crystal  space group  system  measured  functional  remark  result
cubic HgPd7  Fm-3m, cubic  -  -  PET-MAD-S 1.6 (machine-learned potential)  -  frequency of the lowest Γ-point optical mode (negative values denote imaginary frequencies) 91.83 cm-1
cubic CaCu4In  F-43m, cubic  -  -  HSE  -  frequency of the lowest Γ-point optical mode (negative values denote imaginary frequencies) 100.3 cm-1
orthorhombic Al2V  Cmmm, orthorhombic  -  -  HSE12s  -  frequency of the lowest Γ-point optical mode (negative values denote imaginary frequencies) 221.8 cm-1
Al2CO  R-3m  -  -  r²SCAN  -  frequency of the lowest Γ-point optical mode (negative values denote imaginary frequencies) 156.3 cm-1; direction-averaged lattice contribution to the thermal conductivity at room temperature 15.19 W/m·K; phonon thermal conductivity perpendicular to the c-axis at room temperature 15.79 W/m·K; κ_L along the c axis at room temperature 14.01 W/m·K; isotropic average of the lattice thermal conductivity tensor at room temperature in the absence of isotopic disorder 15.21 W/m·K
In3B2As5  I-4m2  -  -  GGA-PBEsol  -  frequency of the lowest Γ-point optical mode (negative values denote imaginary frequencies) 26.94 cm-1
cubic GdRu2  Fd-3m, cubic  -  -  r²SCAN  not the ground state; doubtful  frequency of the lowest Γ-point optical mode (negative values denote imaginary frequencies) -49.97 cm-1
Pb2NbO4  I4/mmm  -  -  r²SCAN  -  frequency of the lowest Γ-point optical mode (negative values denote imaginary frequencies) -54.56 cm-1
Mg2NiAg  Fm-3m  -  -  MACE-MPA-0 (machine-learned potential)  -  frequency of the lowest Γ-point optical mode (negative values denote imaginary frequencies) 95.74 cm-1
Ni2Ge  P63/mmc  -  -  PET-OMat-S (machine-learned potential)  -  frequency of the lowest Γ-point optical mode (negative values denote imaginary frequencies) 91.49 cm-1
Hf3NbC2N2  P4mm  -  -  GGA-PBEsol  -  frequency of the lowest Γ-point optical mode (negative values denote imaginary frequencies) 104.1 cm-1
trigonal HMgPRa  P3m1, trigonal  -  -  GGA-PBEsol  -  frequency of the lowest Γ-point optical mode (negative values denote imaginary frequencies) 124.0 cm-1; mean electronic dielectric constant ε_∞ 7.984; isotropically averaged refractive index n(λ → ∞) 2.826; n_e − n_o -0.085
LaIrGe  P63/mmc  -  -  GGA-PBEsol  -  frequency of the lowest Γ-point optical mode (negative values denote imaginary frequencies) 63.13 cm-1; phonon-limited in-plane resistivity ρ_ab at room temperature 65.09 micro-ohm cm; phonon-limited resistivity along the c axis at room temperature 88.87 micro-ohm cm; e-ph coupling constant 0.893; mean free path of electrons at room temperature 2.577 nm
tetragonal Ir2Mg2Y  I4/mmm, tetragonal  -  -  GGA-PBEsol  -  frequency of the lowest Γ-point optical mode (negative values denote imaginary frequencies) 67.44 cm-1
Sr8RuRh3  Pm-3m  -  -  GGA-PBEsol  -  frequency of the lowest Γ-point optical mode (negative values denote imaginary frequencies) -37.02 cm-1
trigonal Ag2Cu2LaMg  P-3m1, trigonal  on the lattice of MgLaAg2Zn2  -  PET-MAD-S 1.6 (machine-learned potential)  -  frequency of the lowest Γ-point optical mode (negative values denote imaginary frequencies) 63.45 cm-1
TiHfCN  P4mm  -  -  GGA-PBEsol  -  frequency of the lowest Γ-point optical mode (negative values denote imaginary frequencies) 107.0 cm-1; phonon-limited in-plane resistivity ρ_ab at room temperature 16.09 micro-ohm cm; phonon-limited resistivity along the c axis at room temperature 42.73 micro-ohm cm; e-ph coupling constant 0.437; mean free path of electrons at room temperature 7.400 nm
3R-tungsten disulfide  -  +3% biaxial strain in the (0001) plane  unstrained WS2 (P63/mmc): thermal conductivity = 53 W/(m K) (bilayer), thermal conductivity = 124 W/(m K) (in the basal plane, 295 K), thermal conductivity = 2.9 W/(m K) (along c, 295 K, frequency-domain thermoreflectance)  r2SCAN+D3(BJ)  -  frequency of the lowest Γ-point optical mode (negative values denote imaginary frequencies) 289.7 cm-1; direction-averaged lattice contribution to the thermal conductivity at room temperature 97.77 W/m·K; phonon thermal conductivity perpendicular to the c-axis at room temperature 144.7 W/m·K; κ_L along the c axis at room temperature 3.979 W/m·K; isotropic average of the lattice thermal conductivity tensor at room temperature in the absence of isotopic disorder 127.4 W/m·K
rhombohedral Hg6S2Se5Zn  R3m, rhombohedral  +3.38% shear strain between [0001] and [1-100]  -  PET-MAD-S 1.6 (machine-learned potential)  -  frequency of the lowest Γ-point optical mode (negative values denote imaginary frequencies) 13.29 cm-1
tetragonal Be2SSe  I-42d, tetragonal  at 16 GPa  -  GGA-PBEsol  -  frequency of the lowest Γ-point optical mode (negative values denote imaginary frequencies) 150.8 cm-1; mean electronic dielectric constant ε_∞ 6.090; isotropically averaged refractive index n(λ → ∞) 2.468; n_e − n_o 0.001
ZrPtZn  P-62m  on the lattice of ZrPtAl  -  r²SCAN  doubtful: it relaxed to a cell whose proportions differ from the given one's by over 8%  frequency of the lowest Γ-point optical mode (negative values denote imaginary frequencies) 78.07 cm-1
rhombohedral BaO6SSe  R3, rhombohedral  +0.8% biaxial strain in the (0001) plane  -  rVV10  -  frequency of the lowest Γ-point optical mode (negative values denote imaginary frequencies) -26.97 cm-1
Ba2NiLi  R3m  -  -  PET-OMat-S (machine-learned potential)  -  frequency of the lowest Γ-point optical mode (negative values denote imaginary frequencies) 41.90 cm-1
sinoite (disilicon dinitride oxide)  -  -4.5% biaxial strain in the (010) plane  -  r²SCAN  -  frequency of the lowest Γ-point optical mode (negative values denote imaginary frequencies) 213.1 cm-1; direction-averaged lattice contribution to the thermal conductivity at room temperature 82.03 W/m·K; isotropic average of the lattice thermal conductivity tensor at room temperature in the absence of isotopic disorder 83.22 W/m·K
trigonal S2Se4Sn2Zr  P3m1, trigonal  +2.4% uniaxial strain along [0001], other dimensions held  -  rVV10  -  frequency of the lowest Γ-point optical mode (negative values denote imaginary frequencies) 16.71 cm-1